Computed values

ordered PbHf0.5Ti0.5O3 (space group P4mm) (under biaxial strain of +2% in the (001) plane) was studied in PBEsol, where its unit-cell edge length a equals 5.736 Å, its lattice constant c equals 4.109 Å, its density equals 9.048 g/cc, its average distance from each atom to its closest neighbor equals 2.056 Å, its shortest center-to-vertex distance in the Ti coordination polyhedron equals 1.760 Å and its maximum distance from Ti to its first-shell neighbors equals 1.995 Å.

ordered SnS0.5Se0.5 (space group Pmn2_1) (pressurized to 1.5 GPa) was studied in rVV10, where its unit-cell edge length a equals 4.130 Å, its cell parameter along the b axis equals 11.49 Å, its lattice constant c equals 4.422 Å, its density equals 5.517 g/cc and its average distance from each atom to its closest neighbor equals 2.738 Å.

BiMnO3 (space group R3m) was studied in PBE, where its unit-cell edge length a equals 5.610 Å, its lattice constant c equals 7.143 Å, its density equals 7.983 g/cc, its average distance from each atom to its closest neighbor equals 2.024 Å, its shortest center-to-vertex distance in the O coordination polyhedron equals 1.968 Å and its maximum distance from O to its first-shell neighbors equals 2.247 Å. Experimentally, BiMnO3 (perovskite) has a density of 8.43 g/cm³ (from unit-cell volume).

Within PBEsol, wurtzite BeTe (under biaxial strain of -0.75% in the (0001) plane) is found to have a unit-cell edge length a of 3.918 Å, a lattice constant c of 6.536 Å, a density of 5.221 g/cc, an average distance from each atom to its closest neighbor of 2.411 Å, a shortest center-to-vertex distance in the Be coordination polyhedron of 2.411 Å and a maximum distance from Be to its first-shell neighbors of 2.433 Å. In experiments on unstrained BeTe (zincblende, F-43m), the density is 5.09 g/cm³ (calculated (X-ray) density).

Within PBEsol, InGa2Al3N6 (space group P3m1) is found to have a unit-cell edge length a of 3.200 Å, a lattice constant c of 15.63 Å, a density of 5.021 g/cc, an average distance from each atom to its closest neighbor of 1.926 Å, a shortest center-to-vertex distance in the Ga coordination polyhedron of 1.927 Å and a maximum distance from Ga to its first-shell neighbors of 1.961 Å.

RuCo4Si10 (space group Immm) (under biaxial strain of +1.5% in the (001) plane) was studied in PBE, where its unit-cell edge length a equals 3.864 Å, its cell parameter along the b axis equals 5.584 Å, its lattice constant c equals 18.69 Å, its density equals 5.088 g/cc, its average distance from each atom to its closest neighbor equals 2.335 Å and its shortest center-to-vertex distance in the Co coordination polyhedron equals 2.322 Å.

Within PBE+U, SrMn3Sn4O12 (space group Im-3) is found to have a unit-cell edge length a of 7.943 Å.

Within rev-vdW-DF2, PbCdSSe (space group P6_3mc) is found to have a unit-cell edge length a of 4.125 Å, a lattice constant c of 15.53 Å, a density of 6.250 g/cc and an average distance from each atom to its closest neighbor of 2.675 Å.

Within PBEsol, GeSi5 (space group Imm2) (pressurized to 2 GPa) is found to have a unit-cell edge length a of 3.843 Å, a cell parameter along the b axis of 11.52 Å, a lattice constant c of 5.427 Å, a density of 2.946 g/cc, an average distance from each atom to its closest neighbor of 2.342 Å and a shortest center-to-vertex distance in the Ge coordination polyhedron of 2.372 Å.

HoCrSi2O7 (space group Cmme) was studied in PBE+U, where its unit-cell edge length a equals 7.705 Å, its cell parameter along the b axis equals 13.43 Å and its lattice constant c equals 4.570 Å.

CoPtSi2 (space group P2_1) (under biaxial strain of -3% in the (001) plane) was studied in PBE, where its unit-cell edge length a equals 4.449 Å, its cell parameter along the b axis equals 4.536 Å, its lattice constant c equals 5.102 Å, its density equals 10.01 g/cc, its average distance from each atom to its closest neighbor equals 2.371 Å and its shortest center-to-vertex distance in the Pt coordination polyhedron equals 2.452 Å.

Within PBE+D3(BJ), ordered W0.5Mo0.5S2 (space group Pm) is found to have a unit-cell edge length a of 5.466 Å, a cell parameter along the b axis of 3.155 Å, a lattice constant c of 6.280 Å, a density of 6.537 g/cc, an average distance from each atom to its closest neighbor of 2.402 Å and a β angle of the conventional unit cell of 106.9 °.

MnMoCN (space group P-6m2) was studied in PBEsol, where its unit-cell edge length a equals 2.831 Å, its lattice constant c equals 10.53 Å, its density equals 8.041 g/cc, its average distance from each atom to its closest neighbor equals 2.068 Å, its shortest center-to-vertex distance in the N coordination polyhedron equals 2.094 Å and its maximum distance from N to its first-shell neighbors equals 2.109 Å.

Within rev-vdW-DF2, rock-salt SnSe is found to have a unit-cell edge length a of 6.026 Å, a density of 6.000 g/cc, an average distance from each atom to its closest neighbor of 3.013 Å, a shortest center-to-vertex distance in the Sn coordination polyhedron of 3.013 Å and a maximum distance from Sn to its first-shell neighbors of 3.013 Å. As measured, it has a = 6.02 Å (halite, 298 K). As measured, SnSe (orthorhombic, Pnma) has a density of 6.18 g/cm³.

Within r2SCAN, Zr3WMo2N6 (space group P3m1) (pressurized to 10 GPa) is found to have a unit-cell edge length a of 2.960 Å, a lattice constant c of 17.14 Å, a density of 9.365 g/cc, an average distance from each atom to its closest neighbor of 2.209 Å, a shortest center-to-vertex distance in the Mo coordination polyhedron of 2.171 Å and a maximum distance from Mo to its first-shell neighbors of 2.217 Å.

AlVO4 (space group P-421m) (at 12 GPa) was studied in PBEsol, where its unit-cell edge length a equals 4.477 Å, its lattice constant c equals 5.381 Å, its density equals 4.369 g/cc, its average distance from each atom to its closest neighbor equals 1.782 Å, its shortest center-to-vertex distance in the Al coordination polyhedron equals 1.781 Å and its maximum distance from Al to its first-shell neighbors equals 1.781 Å.

HfZrTiN3 (space group Imm2) (under biaxial strain of -1.5% in the (001) plane) was studied in PBEsol, where its unit-cell edge length a equals 3.087 Å, its cell parameter along the b axis equals 4.373 Å, its lattice constant c equals 9.508 Å, its density equals 9.304 g/cc, its average distance from each atom to its closest neighbor equals 2.176 Å and its shortest center-to-vertex distance in the Zr coordination polyhedron equals 2.186 Å.

Within PBE+U, Y3BiMn4O14 (space group R-3m) is found to have a unit-cell edge length a of 7.147 Å and a lattice constant c of 17.40 Å.

Within PBE, Hf2Ti2C3N (space group R3m) (at 12 GPa) is found to have a unit-cell edge length a of 3.130 Å, a lattice constant c of 30.42 Å, a density of 9.707 g/cc, an average distance from each atom to its closest neighbor of 2.183 Å, a shortest center-to-vertex distance in the N coordination polyhedron of 2.208 Å and a maximum distance from N to its first-shell neighbors of 2.235 Å.

Within PBE, Hf2WTiO8 (space group C2/m) (under biaxial strain of +0.8% in the (010) plane) is found to have a unit-cell edge length a of 9.716 Å, a cell parameter along the b axis of 6.195 Å, a lattice constant c of 4.838 Å, a density of 8.174 g/cc, an average distance from each atom to its closest neighbor of 2.026 Å and a shortest center-to-vertex distance in the Hf coordination polyhedron of 2.068 Å.

Within PBE, LaSc3N4 (space group Cmmm) (chemically ordered, Cmmm) is found to have a unit-cell edge length a of 6.733 Å, a cell parameter along the b axis of 9.488 Å, a lattice constant c of 3.336 Å, a density of 5.139 g/cc and an average distance from each atom to its closest neighbor of 2.320 Å.

Within rev-vdW-DF2, AlBN2 (space group Pm) is found to have a unit-cell edge length a of 3.136 Å, a cell parameter along the b axis of 2.795 Å, a lattice constant c of 4.442 Å, a density of 2.865 g/cc, an average distance from each atom to its closest neighbor of 1.536 Å and a β angle of the conventional unit cell of 101.5 °.

Li2AgSn (space group F-43m) was studied in PBEsol, where its unit-cell edge length a equals 6.481 Å, its density equals 5.867 g/cc and its average distance from each atom to its closest neighbor equals 2.806 Å. Measurements on it find a = 6.552 Å (Li2EX series).

Within LDA, Hg11Ga4P4Cl16 (space group C2/m) (uniaxial strain ∥ [001]: +1%) is found to have a unit-cell edge length a of 12.56 Å, a cell parameter along the b axis of 6.999 Å, a lattice constant c of 21.96 Å, a density of 5.494 g/cc, an average distance from each atom to its closest neighbor of 2.260 Å and a shortest center-to-vertex distance in the Ga coordination polyhedron of 2.133 Å. Measurements on Hg11Ga4P4Cl16 (C2/m) find a = 12.762, b = 7.353, c = 22.04 Å (293 K, X-ray diffraction, on the paper's own axes).

B2 RhAl was studied in PBEsol, where its unit-cell edge length a equals 2.972 Å, its density equals 8.215 g/cc, its average distance from each atom to its closest neighbor equals 2.574 Å, its shortest center-to-vertex distance in the Rh coordination polyhedron equals 2.574 Å and its maximum distance from Rh to its first-shell neighbors equals 2.574 Å. When it is measured, a = 2.98 Å (CsCl type) and the density is 8.1 g/cm³ (X-ray).

TiVSi2 (space group Immm) was studied in PBEsol, where its unit-cell edge length a equals 3.416 Å, its cell parameter along the b axis equals 4.223 Å, its lattice constant c equals 7.437 Å, its density equals 4.797 g/cc, its average distance from each atom to its closest neighbor equals 2.518 Å and its shortest center-to-vertex distance in the Ti coordination polyhedron equals 2.539 Å.

Within PBE+D3(BJ), ZrVS4 (space group P-6m2) (+1% biaxial strain in the (0001) plane) is found to have a unit-cell edge length a of 3.390 Å, a lattice constant c of 11.64 Å, a density of 3.874 g/cc, an average distance from each atom to its closest neighbor of 2.476 Å, a shortest center-to-vertex distance in the Zr coordination polyhedron of 2.535 Å and a maximum distance from Zr to its first-shell neighbors of 2.535 Å.

FeInO3 (space group R32) (pressurized to 4 GPa) was studied in PBEsol, where its unit-cell edge length a equals 5.246 Å, its lattice constant c equals 13.89 Å, its density equals 6.582 g/cc and its average distance from each atom to its closest neighbor equals 2.009 Å.

Within PBEsol, TaOsHgZn (space group P4mm) (pressurized to 8 GPa) is found to have a unit-cell edge length a of 3.227 Å, a lattice constant c of 6.019 Å, a density of 16.88 g/cc, an average distance from each atom to its closest neighbor of 2.593 Å and an average Ta-site bond length (9 nearest neighbors) of 2.759 Å.

Within PBEsol, alpha-Nb2C (space group Pnma) (uniaxial strain ∥ [010]: -0.8%) is found to have a unit-cell edge length a of 10.87 Å, a cell parameter along the b axis of 3.044 Å, a lattice constant c of 4.951 Å, a density of 8.020 g/cc, an average distance from each atom to its closest neighbor of 2.158 Å and a shortest center-to-vertex distance in the Nb coordination polyhedron of 2.157 Å. In experiments on unstrained Nb2C (phase not stated), the density is 7.8 g/cm³.

ZnSnO2 (space group P4mm) (pressurized to 2 GPa) was studied in PBE+D3(BJ), where its unit-cell edge length a equals 3.854 Å, its lattice constant c equals 4.188 Å, its density equals 5.767 g/cc and its average distance from each atom to its closest neighbor equals 2.063 Å.

Within rev-vdW-DF2, ordered Sn0.5Ge0.5O (space group P4mm) is found to have a unit-cell edge length a of 3.724 Å, a lattice constant c of 4.616 Å, a density of 5.794 g/cc and an average distance from each atom to its closest neighbor of 2.136 Å.